Ta3Ge2Si4 in C2, uniaxial [100] strain of +2%, laterally clamped / PBE / density of states within about 0.2 eV of the Fermi level 0.374 states/eV per atom / energy relative to the unstrained cell 5.809 meV/atom / uniaxial stress, positive in tension 6.083 GPa
1H-AlCaSi, (0001)-plane biaxial strain: +1% / r²SCAN (remark: without LO-TO splitting) / highest zone-center phonon frequency 437 cm-1
Ni3Pd3FeCo in P-4m2 / PBEsol / density 10.35 g/cm³ / mean distance to the nearest neighbour 2.552 Å / lattice constant a 3.643 Å / lattice constant c 7.376 Å / mean distance from the Co site to its 12 nearest neighbours 2.620 Å
AlIn2P3 in P3m1, under biaxial strain of +2% in the (11-20) plane, other dimensions fixed / PBE (remark: doubtful) / mean electronic relative permittivity 10.67 / long-wavelength refractive index (mean over directions) 3.267
anhydrite (CaSO4) in Cmcm / MACE-MPA-0 (machine-learned potential) / volume 13 Å³/atom; vs measured: volume 12.73 Å³/atom (diffraction)
ordered Cd0.5Zn0.5Te in Pmn2_1, (001)-plane biaxial strain: +2% / HSE06@PBE / theoretical band gap 1.6 eV
nickel(II) chloride in P-3m1 / HSEsol / theoretical band gap 3.9 eV; vs measured: NiCl2 (R-3m): band gap 4.7 eV
CuCoBa2O6 in P-3m1, uniaxial strain ∥ [0001]: -3% / PBEsol (remark: doubtful) / mean transverse strain 0.569 %